At the DFT-r2SCAN level, Zr6CN3 (R3) (+0.75% uniaxial strain along [0001]) shows a mean atomic volume of 14.8 A^3/atom.

At the rev-vdW-DF2 level, Ge$_2$TeSe (Pmc2$_1$) (-2.4% [100] uniaxial strain) shows a mean atomic volume of 26.0 A^3/atom.

According to rigid-ion Morse (force field), MgZnO2 (P3m1) (-4.5% biaxial strain in the (0001) plane) has a mean atomic volume of 11.4 A^3/atom.

In the lab, Al2Cu (I4/mcm) shows a volume of 14.96 Å³/atom (diffraction). At the DFT-PBE level, Al2Cu (P-3m1) shows a mean atomic volume of 14.8 A^3/atom.

According to DFT-PBE, Lu$_2$FeCo$_3$ (P6$_3$/mmc) has a mean atomic volume of 14.9 A^3/atom.

At the Stillinger-Weber (force field) level, Cd$_2$HgTe$_3$ (I-4m2) (under biaxial strain of -1.6% in the (001) plane) shows a mean atomic volume of 33.4 A^3/atom.

According to EAM (force field), Pt3Au (Pm-3m) has a mean atomic volume of 15.5 A^3/atom.

According to MACE-MPA-0 (machine-learned potential), HfNb$_4$C$_5$ (R-3m) (under biaxial strain of +1.2% in the (0001) plane) has a mean atomic volume of 11.8 A^3/atom.

At the DFT-PBEsol level, Cr2CGe MAX phase (P63/mmc) shows a mean atomic volume of 10.8 A^3/atom.

At the MACE-MPA-0 (machine-learned potential) level, Ba$_6$SiGeO$_{10}$ (I-42m) (under biaxial strain of -1% in the (110) plane) shows a mean atomic volume of 17.7 A^3/atom.

At the DFT-PBEsol level, Pb$_4$CGe$_3$ (Amm2) shows a mean atomic volume of 28.1 A^3/atom.

At the SevenNet-0+D3(BJ) (machine-learned potential) level, Si$_2$GeO$_6$ (C222) (under biaxial strain of +3% in the (001) plane) shows a mean atomic volume of 15.0 A^3/atom.

Measurements on NiSe (P63/mmc) at ambient pressure find a volume of 15.55 Å³/atom (diffraction). At the SCAN level, hexagonal NiSe (P6$_3$/mmc) (external pressure of 5 GPa) shows a mean atomic volume of 14.5 A^3/atom.

According to DFT-r2SCAN, Rb$_2$KNbO$_8$ (I-42m) has a mean atomic volume of 16.0 A^3/atom.

Experiment gives unstrained Sr2MnO4 (I4/mmm) a volume of 12.80 Å³/atom (diffraction). According to PET-OMat-S (machine-learned potential), Sr$_2$MnO$_4$ (I4/mmm) (-2% [110] uniaxial strain) has a mean atomic volume of 13.2 A^3/atom.

At the PET-OMat-S (machine-learned potential) level, Y2NAs (P3m1) shows a mean atomic volume of 24.8 A^3/atom.

In experiments on MgH2 (P42/mnm), the volume is 10.27 Å³/atom (diffraction). According to DFT-PBEsol, alpha-MgH$_2$ has a mean atomic volume of 10.0 A^3/atom.

When unstrained Sr3Co2O5Cl2 (I4/mmm) is measured, the volume is 15.33 Å³/atom (diffraction). At the PBE+D3(BJ) level, Ruddlesden–Popper Sr$_3$Co$_2$O$_5$Cl$_2$ (+1.5% [110] uniaxial strain) shows a mean atomic volume of 14.9 A^3/atom.

At the PET-OMat-S (machine-learned potential) level, CuSbTe$_2$ (P3m1) shows a mean atomic volume of 32.3 A^3/atom.

According to PET-OMAD-S (machine-learned potential), Cu4In3GaO8 (P2/m) has a mean atomic volume of 13.0 A^3/atom.

When BeSiN2 (Pna21) is measured, the volume is 8.36 Å³/atom (diffraction). According to DFT-PBEsol, chalcopyrite BeSiN$_2$ (I-42d) has a mean atomic volume of 8.3 A^3/atom.

As measured, TlInS2 (P63/mmc) has a volume of 23.43 Å³/atom (diffraction). At the SevenNet-l3i5 (machine-learned potential) level, TlSe-type TlInS$_2$ shows a mean atomic volume of 27.1 A^3/atom.

According to PET-OMat-S (machine-learned potential), Ta$_3$Al$_5$ (Pmmm) has a mean atomic volume of 16.4 A^3/atom.

Experimentally, CuGaSe2 (I-42d) has a volume of 21.76 Å³/atom (293 K, diffraction). At the PET-MAD-S 1.6 (machine-learned potential) level, CuGaSe$_2$ (Pmn2$_1$) shows a mean atomic volume of 22.1 A^3/atom.

According to DFT-PBEsol, InAl$_5$N$_5$P (P3m1) has a mean atomic volume of 12.5 A^3/atom.

According to PBE+D3, In$_3$GaSb$_2$As$_2$ (P-4m2) has a mean atomic volume of 31.0 A^3/atom.

At the PBE+D3(BJ) level, Zn6P3BrCl2 (P31m) shows a mean atomic volume of 22.6 A^3/atom.

Experimentally, PdTiGe (P-62m) has a volume of 15.52 Å³/atom (293 K, diffraction). According to DFT-PBE, PdTiGe (P4/nmm) has a mean atomic volume of 16.3 A^3/atom.

According to DFT-r2SCAN, HfTa$_2$ZrSi$_4$ (Pmm2) has a mean atomic volume of 16.9 A^3/atom.

In the lab, unstrained FeF2 (P42/mnm) shows a volume of 12.16 Å³/atom (diffraction). At the DFT-PBEsol level, FeF$_2$ (P4$_2$/mnm) (-2% [110] uniaxial strain) (remark: not the ground state) shows a mean atomic volume of 11.7 A^3/atom.

At the DFT-PBE level, Lu$_3$V$_3$Sb$_4$ (I-43d) shows a mean atomic volume of 25.1 A^3/atom.

At the DFT-r2SCAN level, C$_5$Si (P3m1) shows a mean atomic volume of 7.2 A^3/atom.